Ta2S3Se in P3m1 | DFT (LDA) | calculated band gap 0.0 eV
rock-salt silver monochloride in Fm-3m | PBE+D3(BJ) (remark: without LO-TO splitting) | highest zone-center phonon frequency 117 cm-1; vs experimental value: highest zone-centre phonon = 119 cm⁻¹ (25 K, far-infrared reflection)
Ag2HgSiO4 in Pc, uniaxial strain ∥ [010]: +1.6% | DFT-PBEsol | volume 14 Å³/atom
Ge3Ta5C5Sn3 in P3m1, pressurized to 8 GPa | LAK | density of states within about 0.4 eV of the Fermi level 0.453 states/eV per atom
monoclinic indium orthovanadate in C2/m | DFT-PBEsol (remark: without LO-TO splitting) | highest zone-center phonon frequency 967 cm-1; vs experimental value: InVO4 (Cmcm): highest zone-centre phonon = 918 cm⁻¹ (Raman)
MnFeAuAl in F-43m | SCAN | mean Fermi velocity 4.903 10⁵ m/s | largest spin moment on one atom 3.451 μB
RuPtRh2Al8 in C2/m | DFT-PBEsol (remark: doubtful: it includes the strain energy of another functional's geometry) | formation energy -0.6 eV/atom
RuIr2NbO8 in Cmm2, ε_biax = +0.5% in the (001) plane | DFT-PBEsol | volume 11 Å³/atom
AgHV2O6 in R3 | DFT-PBEsol | calculated smallest direct gap 1.046 eV
HfVO2S2 in Cmmm, pressurized to 16 GPa | DFT-PBEsol | density of states within about 0.2 eV of the Fermi level 0.600 states/eV per atom | spin polarisation near the Fermi level 82.47 % | largest spin moment on one atom 0.881 μB
AuPdSn2 in P-3m1 | WC | formation energy -0.3 eV/atom
Cd2Zn3Se3Te2 in R3m | Stillinger-Weber (force field) (remark: without LO-TO splitting) | highest zone-center phonon frequency 312 cm-1
AuGaSeTe in R3m | DFT-PBEsol | density of states within about 0.2 eV of the Fermi level 0.189 states/eV per atom | mean Fermi velocity 3.982 10⁵ m/s
BaPbTi2O6 in Amm2 | SevenNet-l3i5 (machine-learned potential) | formation energy -2.7 eV/atom
CaSc2NbO6 in R32, pressurized to 9 GPa | DFT-r2SCAN | density of states within about 0.2 eV of the Fermi level 0.393 states/eV per atom
NiCuAl in I4mm, ε_biax = +1% in the (100) plane | DFT-PBEsol (remark: doubtful) | strain normal to the (100) plane -1.827 %
Pd3Pt5 in I4/mmm | EAM (force field) | volume 15 Å³/atom
cubic bismuth(III) fluoride | DFT (LDA) (remark: without LO-TO splitting) | highest zone-center phonon frequency 364 cm-1
Mn2P2S3Se3 in Cm, -1.5% biaxial (001) strain at constant perpendicular cell length | PBE0 (remark: doubtful: the step to a band edge, which was taken from another method's bands, may not hold here) | calculated smallest direct gap 3.007 eV
CsRbSn2Cl6 in P4/mmm | DFT (LDA) (remark: doubtful: the gap is so narrow that the bands may be inverted) | hole mass (harmonic mean over directions) 0.027 m_e
LiCu2P2 in I4/mmm, +1.2% uniaxial strain along [001] | PET-OMat-S (machine-learned potential) | volume 14 Å³/atom; vs experimental value: unstrained LiCu2P2 (I4/mmm): volume = 14.43 Å³/atom (diffraction)
RuCoPtSi6 in Imm2 | LAK | density of states within about 0.2 eV of the Fermi level 0.179 states/eV per atom
anti-Ruddlesden–Popper Ca4As2O in I4/mmm, -1% uniaxial strain along [001] | MACE-MPA-0 (machine-learned potential) | energy relative to the unstrained cell 0.644 meV/atom | uniaxial stress, positive in tension -0.896 GPa
TiSSe in R3m | LDA (VWN) (remark: doubtful) | density of states within about 0.2 eV of the Fermi level 0.363 states/eV per atom